LC-ωPBE run on KAgRuF6 (P312), neutral Ag interstitial, 27-atom cell (remark: doubtful) finished: theoretical largest eigenvalue gap in the neighborhood of the Fermi level = 3.543 eV
DFT-HSE06 run on orthorhombic AgCNS (Pnnm, orthorhombic), Mo dopant on an Ag site, 1/8 substitution (remark: doubtful: the cell isn't fully relaxed) finished: theoretical largest eigenvalue gap in the neighborhood of the Fermi level = 1.455 eV, theoretical ε(lowest unoccupied) − ε(highest occupied) = 1.455 eV, total spin magnetic moment of the cell = 3 Bohr magnetons, maximum site-projected spin moment = 1.698 Bohr magnetons; vs experiment: AgCNS (C2/c): band gap = 3.4 eV (powder, nanostructure, diffuse reflectance)
DFT-PBEsol run on AgCN4H4 (P-1, triclinic), Pt dopant on an Ag site, 1/4 substitution finished: theoretical largest eigenvalue gap in the neighborhood of the Fermi level = 1.354 eV, theoretical ε(lowest unoccupied) − ε(highest occupied) = 0.228 eV
DFT-HSE06 run on intermetallic CsRbMg2Bi2 (P4mm, tetragonal), neutral Rb on the Cs site, 48-atom supercell finished: theoretical largest eigenvalue gap in the neighborhood of the Fermi level = 0.912 eV, theoretical ε(lowest unoccupied) − ε(highest occupied) = 0.912 eV
r²SCANh run on GaAl2B3N6 (Pm) finished: theoretical largest eigenvalue gap in the neighborhood of the Fermi level = 4.279 eV, theoretical ε(lowest unoccupied) − ε(highest occupied) = 4.279 eV
HISS run on BiTaO4 (P-1) finished: theoretical largest eigenvalue gap in the neighborhood of the Fermi level = 4.842 eV, theoretical ε(lowest unoccupied) − ε(highest occupied) = 4.842 eV; vs experiment: band gap = 3.06 eV (powder, UV-vis diffuse reflectance)
PBE0 run on titanium nickel silicide (Ti3Ni4Si4) (C2/m, monoclinic), Zr dopant on a Ti site (6-fold site), 1/9 substitution (remark: doubtful) finished: theoretical largest eigenvalue gap in the neighborhood of the Fermi level = 0.463 eV, theoretical ε(lowest unoccupied) − ε(highest occupied) = 0.463 eV
DD-r²SCANH run on SrO6Cl2 (Fdd2), Br substituting for Cl, 1 in 8 finished: theoretical largest eigenvalue gap in the neighborhood of the Fermi level = 8.536 eV, theoretical ε(lowest unoccupied) − ε(highest occupied) = 8.536 eV